When Rh4NiAu (P4/mmm) is calculated with DFT (LDA), the volume per atom is 13.3 Å³ per atom. We ran PBEsol+DMFT on MoYC2 (P6_3/mmc) and found that its calculated band gap Eg is 0.00 eV. When InAgLaSr (F-43m) is calculated with BEEF-vdW, the DOS near EF (about ±0.2 eV) is 0.814 states/eV per atom and the mean magnitude of the group velocity on the Fermi surface is 3.691 10⁵ m/s. We ran PET-OMAD-S (machine-learned potential) on GeSi4C5 (I-4m2) (remark: without LO-TO splitting) and found that its highest Γ-point phonon frequency is 894 cm^-1. When scandium digermanide (Cmcm) (+1% biaxial strain in the (001) plane) is calculated with DFT (PBEsol), the volume per atom is 18.0 Å³ per atom. We ran DFT (r2SCAN) on Al5CuPt2 (Pm) (on the lattice of Ni2CuAl5) and found that its λe-ph is 0.351 and its electronic mean free path ℓ at 300 K is 10.87 nm. We ran DFT (PBEsol) on Al3In2As3P2 (Imm2) (at 2 GPa) (remark: doubtful) and found that its total (electronic + ionic) dielectric constant is 12.4. We ran HSE06+BSE on AlInMgSe4 (I-4) and found that its n(589 nm) with excitonic effects is 2.690. We ran DD-RSH-CAM on BiAcRb2S4 (P2/m) and found that its calculated min. direct gap is 3.337 eV. We ran PET-OMAD-S (machine-learned potential) on Cu2LaBaGe2 (P4mm) and found that its E_f is -0.49 eV per atom. When GeSiO4 (I41md) (+2% uniaxial strain along [110]) is calculated with DFT (PBEsol), the volume per atom is 8.7 Å³ per atom. When Hg2GeSiAs4 (I-4) (+2% uniaxial strain along [001], other dimensions held) is calculated with PET-OMat-S (machine-learned potential), the E_strain is 2.331 meV/atom and the uniaxial stress σ (positive in tension) is 1.433 GPa. We ran DFT (r2SCAN) on HfTa4VC6 (P-3m1) and found that its D_calc is 12.93 g/cm^3, its ⟨dNN⟩ is 2.208 angstrom, its a-axis lattice constant is 3.148 angstrom, its c-axis lattice parameter is 15.34 angstrom and its average distance from the Hf site to its 6 nearest neighbors is 2.284 angstrom. We ran hybrid DFT (HSE06) on LaIr5Al2 (I4/mmm) and found that its DOS near EF (about ±0.2 eV) is 0.373 states/eV per atom, its Voigt–Reuss–Hill shear modulus is 115.4 GPa, its E_VRH is 293.0 GPa, its elastic modulus C11 is 356.0 GPa, its elastic modulus C12 is 140.6 GPa and its elastic modulus C13 is 145.2 GPa. We ran PBEsol+DMFT on SnAu2Pd2 (I4/mmm) and found that its maximum PM-phase persistent d-shell moment is 0.020 μB, its max. d-shell μ_inst is 0.663 μB and its quasiparticle mass renormalisation is 1.013. We ran SevenNet-l3i5 (machine-learned potential) on CuAl2-type NiTa2 (+2% biaxial strain in the (100) plane, other dimensions held) (remark: without LO-TO splitting) and found that its highest Γ-point phonon frequency is 270 cm^-1. We ran HSE12s on Hf3CN2 (Immm) and found that its DOS near EF (about ±0.2 eV) is 0.209 states/eV per atom. When Ba4Y3LuO10 (Cm) (-1% biaxial strain in the (010) plane) is calculated with hybrid DFT (HSE06), the calculated min. direct gap is 4.100 eV. When chalcopyrite ZnGeP2 (I-42d) (+1.12% shear strain between [100] and [001]) is calculated with DFT (PBEsol), the lowest Γ-point phonon frequency excluding acoustic modes (imaginary reported as negative) is 93.11 cm^-1. We ran DFT (PBEsol) on HgNa2SiS2Se2 (Fmm2) (remark: doubtful) and found that its relative permittivity εr (electronic contribution, averaged over directions) is 5.622 and its orientationally averaged refractive index in the long-wavelength limit is 2.371. We ran hybrid DFT (HSE06) on Ni2PdPtSi2 (P4mm) (+1.6% uniaxial strain along [001], other dimensions held) and found that its calculated band gap Eg is 0.00 eV. When Rb2TeCl2Br4 (I4/m) is calculated with DFT (PBEsol), the a-axis lattice constant is 7.509 angstrom, the c-axis lattice parameter is 10.46 angstrom, the D_calc is 3.878 g/cm^3 and the ⟨dNN⟩ is 2.860 angstrom. When monoclinic gallium oxide (+2% biaxial strain in the (001) plane, other dimensions held) is calculated with TASK, the calculated band gap Eg is 3.78 eV. In experiments on unstrained Ga2O3 (C2/m), the band gap is 4.9 eV (direct). We ran hybrid DFT (HSE06) on Pt3Mo (P4/mmm) and found that its calculated band gap Eg is 0.00 eV. When KAlPH (P63mc) is calculated with AM05, the E_f is -0.50 eV per atom. We ran DFT (PBEsol) on Rb2Pt (Fm-3m) and found that its volume per atom is 38.5 Å³ per atom. We ran PET-OMat-S+D3(BJ) (machine-learned potential) on AlB4N5 (R3m) and found that its lowest Γ-point phonon frequency excluding acoustic modes (imaginary reported as negative) is 181.9 cm^-1, its isotropic average of the lattice thermal conductivity tensor at 300 K is 190.8 W/(m·K), its phonon thermal conductivity κph in the plane normal to c at 300 K is 248.1 W/(m·K) and its average lattice thermal conductivity of the isotopically pure crystal at 300 K is 231.5 W/(m·K). We ran r2SCAN+SOC on W3TeSe8 (R-3m) (remark: doubtful: it includes the strain energy of another functional's geometry) and found that its mixing energy relative to TeSe2 and WSe2 in the R-3m structure is 163.5 meV/atom. When body-centered cubic titanium is calculated with DFT (PBEsol), the volume per atom is 16.5 Å³ per atom. When Ti (Im-3m) is measured, the volume is 17.68 Å³/atom (298 K, diffraction). We ran PET-MAD-S 1.6 (machine-learned potential) on GaSnRbF6 (P1) (remark: doubtful) and found that its volume per atom is 16.1 Å³ per atom. When VMoS2Se2 (P3m1) (at 1 GPa) is calculated with rVV10 (remark: without LO-TO splitting), the highest Γ-point phonon frequency is 407 cm^-1. When NbAl (P213) is calculated with DFT (r2SCAN), the D_calc is 5.754 g/cm^3, the ⟨dNN⟩ is 2.717 angstrom, the a-axis lattice constant is 5.173 angstrom and the average distance from the Al site to its 13 nearest neighbors is 2.967 angstrom.